Calculated properties

HSE06 gives a Zn atom occupying an Al lattice site in AlIn2O6Sc [R3, no. 146] (1 of 4 replaced) a calculated max. energy gap near E_F of 3.748 eV, a calculated energy gap between occupied and unoccupied states of 0.000 eV, a net spin magnetic moment per cell of 1 μB and a highest spin magnetic moment among all atomic sites of 0.154 μB. PBE predicts that a (110)-oriented film of Ag2Sr (t ≈ 8 Å, outermost Ag atoms replaced with Al) has a mean nearest-neighbour (NN) spacing of 2.851 Å, a distance between the outermost atomic planes of 7.044 Å and a distance from a substituted site to the nearest host atom in the film of 2.576 Å. LDA gives the (11-20) facet of AlAsGaSb [P3m1, no. 156] (t_film = 8.3 Å) an ionization energy of 5.25 eV. PBE gives the (001) facet of orthorhombic zinc monoarsenide (t_film = 3.8 Å) a calculated E_gap of 1.04 eV. In experiments on bulk ZnAs (Pbca), the band gap is 0.9 eV (diffuse reflectance).